DFT results

Compound  Space group  System  Method  Remark  Result  lab value
MoSi2C3  P63mc  neutral Cu interstitial, pure-element reservoirs, 48-atom supercell  DFT (PBEsol)  -  energy of formation 3.1 eV  -
NaCl-type UBi  -  -  PBEsol+SOC  -  total magnetic moment per atom 1.1 μB/atom  -
CuMn2Se4  I41/amd  Pt substituting for Mn, 1 in 8  hybrid DFT (HSE06)  -  total spin magnetic moment of the cell 25 μB; maximum local spin moment 4.160 μB  -
Ga2B5P6Sb  R3m  -  DFT (r2SCAN)  -  lattice parameter along the a axis 3.463 Å; unit cell dimension c 60.25 Å  -
Ge2Si3C2  Cm  neutral C monovacancy (site 2 of 4), pure-element reservoirs, 42-atom supercell  PET-OMat-S (machine-learned potential)  -  energy of formation -0.4 eV  -
chalcopyrite AgAlS2  I-42d  Sb dopant on a S site, 1-in-16 replacement  hybrid DFT (HSE06)  -  lattice parameter along the a axis 5.778 Å; unit cell dimension c 10.48 Å; ⟨d⟩ from the doped site to its 4 NNs 2.656 Å; relative variation of the volume per atom 2.385 %  -
ScZn2  P63/mmc  (10-10) surface, 13.5 Å film  DFT (r2SCAN)  -  nearest-neighbor distance averaged over all atoms 2.703 Å; z_max − z_min of the slab's atomic positions 12.34 Å; minimum distance between any two atoms 2.525 Å  -
body-centered cubic V  -  Bi substitutional, 1-in-32 replacement  MS-B86bl  -  density of states N(E) averaged over approximately EF ± 0.4 eV 1.450 states/eV per atom  -
Zn6Se5Te  P31m  -  hybrid DFT (HSE06)  -  heat of formation -0.8 eV per atom  -
Ti2Ni3Si4  P-3m1  Ta dopant on a Ti site, 1-in-8 replacement  HISS  -  density of states N(E) averaged over approximately EF ± 0.4 eV 0.253 states/eV per atom  -
K3NbSe2Te2  Fmm2  -  DFT (PBEsol)  -  hole conductivity effective mass (directional harmonic mean) 0.716 m_e  -
Cs2SnCl4Br2  I4/mmm  neutral Cl interstitial, 36-atom cell  DFT (r2SCAN)  -  largest host-atom relaxation distance 0.887 Å  -
Ga2AlN2P  P3m1  Fe dopant on a Ga site (next to 4 N), 1-in-8 replacement  DFT (r2SCAN)  doubtful: the run may have ended in a false, metastable or unconverged electronic or spin state  substitution energy 1.1 eV  -
Zr3Fe2Au(101) surface  P4/mmm  film thickness 5.9 Å  DFT (r2SCAN)  doubtful: it includes the strain energy of another functional's geometry  specific surface energy 1.9 J/m^2  -
Ta4Mo2C5  C2  -  SOGGA  doubtful: it includes the strain energy of another functional's geometry  heat of formation -0.5 eV per atom  -
PdSO4  C2/c  H dopant on an O site (site 2 of 2), 1-in-32 replacement  WC  doubtful: it includes the strain energy of another functional's geometry  substitution energy 2.5 eV  -
NaCaInF6  P3  -  DFT (r2SCAN)  -  atomic volume 12 A^3/atom  -
Ba5Sr4  I4/mmm  neutral Sr monovacancy, simulation box of 27 atoms  DFT (PBEsol)  -  density of states N(E) averaged over approximately EF ± 0.4 eV 1.439 states/eV per atom  -
PtCuAl4  C2/m  (100) surface, 20.2 Å film  DFT (r2SCAN)  -  electron work function 4.2 eV  -
LiCu3TiTe4  P-43m  S dopant on a Te site, 1-in-16 replacement  r²SCAN+rVV10  -  calculated width of the largest electronic gap close to EF 1.108 eV; calculated highest occupied to lowest unoccupied eigenvalue gap 1.108 eV  undoped LiCu3TiTe4 (P-43m): band gap 1.34 eV (powder, diffuse reflectance)
Ag2In3(100) surface  C2/m  film thickness 4.5 Å  DFT (r2SCAN)  -  nearest-neighbor distance averaged over all atoms 2.913 Å; z_max − z_min of the slab's atomic positions 3.418 Å; minimum distance between any two atoms 2.905 Å  -
TiNbCN  P-6m2  P dopant on a C site (next to 5 Nb), dopant: P, 16.7%  DFT (r2SCAN)  -  ⟨d⟩ from the doped site to its 5 NNs 2.621 Å; relative variation of the volume per atom 3.099 %  -
MnMo5Ru2C4N4  P3m1  near configuration  hybrid DFT (HSE06)  doubtful: it includes the strain energy of another functional's geometry  energy of the pair relative to the two isolated defects -1.055 eV  -
Fe3GaAl2  P4/mmm  (101) surface, 10.8 Å film  DFT (PBEsol)  -  density of states N(E) averaged over approximately EF ± 0.2 eV 0.877 states/eV per atom; spin polarization P close to the Fermi level -35.06 %; maximum local spin moment 2.355 μB  -
Ga5Al3As4Sb4  Cm  Sn substituting for Sb (site 1 of 4), 1 in 8  DFT (r2SCAN)  -  lattice parameter along the a axis 27.56 Å; unit-cell edge length b 4.173 Å; unit cell dimension c 7.209 Å; ⟨d⟩ from the doped site to its 4 NNs 2.603 Å; relative variation of the volume per atom -0.069 %  -
full-Heusler HfNi2Sn  Fm-3m  Nb dopant on a Hf site, 1-in-8 replacement  PBEsol+DMFT  -  largest paramagnetic-state d-shell local moment at long times 0.125 μB; max. instantaneous d moment 1.715 μB  -
Rh2Ni3  -  (0001) film, about 10 Å thick ({111} on the underlying cubic axes)  PBEsol+SOC  -  density of states N(E) averaged over approximately EF ± 0.2 eV 1.747 states/eV per atom; maximum local spin moment 0.817 μB; largest magnitude of the atomic orbital moment μL 0.062 μB  -
In3Ga2As2Sb3  F222  -  DFT (r2SCAN)  -  lattice parameter along the a axis 6.198 Å; unit-cell edge length b 6.199 Å; unit cell dimension c 31.17 Å  -
Hf2TaSe6  -  neutral Hf-on-Ta antisite in a sheet, 36-atom cell, from the pure elements  hybrid DFT (HSE06)  doubtful: it includes the strain energy of another functional's geometry  energy of formation -2.1 eV  -
Hf2TiMoN2(010) surface  Amm2  film thickness 14.9 Å  PET-OMAD-S (machine-learned potential)  -  specific surface energy 2.3 J/m^2  -
Cr2GaC MAX phase  -  Zr dopant on a Ga site, 1-in-8 replacement  DFT (r2SCAN)  -  density of states N(E) averaged over approximately EF ± 0.4 eV 0.768 states/eV per atom  -
NiAgCu2Al6(11-20) surface  P3m1  film thickness 6.2 Å  hybrid DFT (HSE06)  -  electron work function 4.6 eV  -